Calculated properties

[r2SCAN] monoclinic ZnCoLa3 [No. 12]: electrical resistivity of a square nanowire 8 nm wide at 300 K (r2SCAN, with any SOC correction) = 185.2 micro-ohm cm, Drude relaxation time at 300 K (r2SCAN, with any spin-orbit correction) = 6.0 fs, electrical resistivity due to phonon scattering at 77 K in the Ziman approximation, using r2SCAN with any correction for spin-orbit interaction = 39.58 micro-ohm cm, plasma frequency ωp (r²SCAN, with any spin-orbit correction) = 2.14 eV, (1/ρ)(dρ/dT) of the phonon-limited resistivity at 300 K in r2SCAN with any SOC correction = 0.340 % per K, maximum-to-minimum directional resistivity ratio from r2SCAN with any spin-orbit coupling correction = 1.62
[HSE06+D3] LaBO3 [Pnma]: calculated Eg^dir = 6.84 eV, calculated density = 5.46 g/cc, signed distance to the hull of all other phases (positive above) = -53 meV/atom; vs expt.: LaBO3 (high-temperature monoclinic, P21/m): density = 5.12 g/cm³ (X-ray density)
[HSE06] enargite (Cu3AsS4): calculated Eg^dir = 0.96 eV, calculated SOC-corrected band gap = 0.96 eV; vs expt.: smallest direct gap = 1.44 eV (optical and photocurrent spectra), band gap = 1.24 eV
[HSE06+D3] CdGa4Sb4S [R3m]: atomic volume = 27.1 Å³/atom
[Eliashberg theory (on r2SCAN's linear response, with PBEsol's spin-orbit correction)] rhombohedral WTi4C4N [No. 166]: clean-limit coherence length (r2SCAN, with any SOC correction) = 35 nm, r2SCAN λ⟨ω²⟩ with spin-orbit correction where applied = 1375 meV², Allen-Dynes logarithmic average frequency ωln (r2SCAN, any SOC correction included) = 24.5 meV
[r2SCAN] orthorhombic Sn2Ga2S5 [No. 33]: formation energy = -0.69 eV per atom
[phonons alone in r2SCAN, at 300 K] monoclinic Bi2Pd2Sr [No. 11]: electron λ_mfp (300 K, r2SCAN) = 5.5 nm
[r2SCAN+rVV10] orthorhombic Sn2IrCa [No. 63], (112) face: surface formation energy = 1.09 J/m²
[r2SCAN] orthorhombic InBa2SbSe5 [No. 36], (021) face (remark: may be polar): surface formation energy = 0.49 J/m²
[PBEsol] Sc12Co5Al [Immm], wavelength: 633, thickness: 10: color coordinate b* = 3, metric chroma (C*) = 3, solar absorptance αs (flat surface) = 41 %, light transmittance τv of a layer of thickness 10 nm under daylight illumination = 21 %, hyperbolic bandwidth = 0.00 eV, reflectance contrast between polarisations at 633 nm = 5 points
[HSE06] tetragonal VErO4 [No. 141]: high-frequency dielectric constant ε∞ = 3.78, lowest optical phonon frequency at Γ = 107 cm-1, highest zone-centre phonon wavenumber with the longitudinal-optical (LO) correction = 996 cm-1
[r2SCAN+U] rhombohedral Mo2MgLa4O12 [No. 148]: maximum local magnetic moment = 0.53 μ_B, saturation magnetization = 0.00 T, magnetic energy difference ΔE = E_other − EFM (lowest-energy other order) = -5 meV per magnetic atom
[AMSET without the carriers' screening of phonons (r2SCAN's bands fitted to HSE06's, with spin-orbit coupling)] orthorhombic In4Te3 [No. 58]: relative contribution of polar optical phonons to hole scattering in the pure crystal at 600 K = 93 %, ratio of the maximum p-type power factor along the best axis to the worst-axis power factor at the same carrier concentration (AMSET, 600 K) = 110.7, p-type PF_max (AMSET, best axis, 600 K) = 9.8 μW/(cm K²), p-type conductivity at p = 10¹⁹ cm⁻³ and 600 K (AMSET) = 98 S/cm, AMSET-calculated mobility at 600 K for a hole concentration of 10¹⁹ cm⁻³ = 61 cm²/(V s)
[r2SCAN] rhombohedral GaRh3Ca2 [No. 166]: modulus of elasticity in shear = 48 GPa, modulus of elasticity = 127 GPa
[r2SCAN] spinel Cr2MgS4: maximum local magnetic moment = 2.80 μ_B, saturation magnetization = 0.53 T, magnetic energy difference ΔE = E_other − EFM (lowest-energy other order) = 8 meV per magnetic atom
[r2SCAN's bands fitted to HSE06's (with spin-orbit coupling)] monoclinic Sn2SiSe6 [No. 15]: Eg of the adopted band structure in HSE06 with spin-orbit interaction = 2.02 eV
[r2SCAN+rVV10] tetragonal Sn2Cu2Pr [No. 139], (103) face: surface formation energy = 0.88 J/m²
[Boltzmann equation in r2SCAN] monoclinic Mg2Ge2As3P [No. 5]: wave-like tunneling fraction of the lattice thermal conductivity at 300 K from the Boltzmann transport equation with r2SCAN = 0.53 %, κph anisotropy ratio (max/min, 300 K, r2SCAN-BTE) = 1.14, smallest principal value of the lattice thermal conductivity tensor at 300 K from the Boltzmann transport equation with r²SCAN = 13.52 W/mK, r2SCAN Boltzmann-equation mean phonon linewidth relative to frequency at 300 K = 0.75 %, Tr(κL)/3 (r2SCAN, T = 300 K) = 14.26 W/mK
[r2SCAN] monoclinic Y2RaF8 [No. 12], (100) face: IP = 8.82 eV
[r2SCAN+rVV10] trigonal Zn5TeSe4 [No. 156], (10-10) face: surface formation energy = 0.45 J/m²
[r2SCAN] CaPd3O4 [Pm-3n]: calculated density = 7.35 g/cc, signed distance to the hull of all other phases (positive above) = -104 meV/atom, cohesive energy (E_coh) = 4.57 eV per atom, electronic density of states at the Fermi level N(EF) = 0.13 per eV per atom
[Meep, on r2SCAN] cubic NiSr8 [No. 225]: extinction ratio of the wire grid at 193 nm = 1.8 dB, wire grid polarizer transmission (193 nm) = 16 %
[r2SCAN+U] trigonal CrLaTeO6 [No. 163]: atomic volume = 13.4 Å³/atom
[HSEsol] orthorhombic SnCdCu2Te2Se2 [No. 42]: atomic volume = 26.6 Å³/atom
[the Boltzmann equation for a metal (r2SCAN, scaled by Ziman's formula, with PBEsol's spin-orbit correction)] tetragonal In4SbSe3 [No. 139]: electrical resistivity due to phonon scattering at 77 K in the Ziman approximation, using r2SCAN with any correction for spin-orbit interaction = 7.15 micro-ohm cm
[r2SCAN+U] hexagonal Fe2Ba3TeO9 [No. 186]: modulus of elasticity in shear = 58 GPa, modulus of elasticity = 151 GPa
[r2SCAN] hexagonal Y5Ge3 [No. 193]: lowest principal value of ρe-ph at 300 K from r2SCAN with any correction for spin-orbit interaction = 118.86 micro-ohm cm
[r2SCAN] orthorhombic SnPd4Sb3 [No. 44]: calculated density = 9.24 g/cc, signed distance to the hull of all other phases (positive above) = -3 meV/atom, cohesive energy (E_coh) = 3.87 eV per atom, electronic density of states at the Fermi level N(EF) = 0.36 per eV per atom
[r2SCAN+U+rVV10] rhombohedral NiCaF6 [No. 148]: calculated density = 3.59 g/cc, signed distance to the hull of all other phases (positive above) = -66 meV/atom
[HSE06] Sr2HoSbO6 [P21/c] (remark: 4f levels left out): calculated Eg^dir = 5.79 eV
[G0W0 with spin-orbit coupling] orthorhombic Sr2Sb2O7 [No. 74]: calculated band gap = 4.05 eV; vs expt.: band gap = 4.3 eV (orthorhombic, powder, UV-vis diffuse reflectance)
[r2SCAN] ThCr2Si2-type Ir2YSi2, (103) face: work function φ = 4.33 eV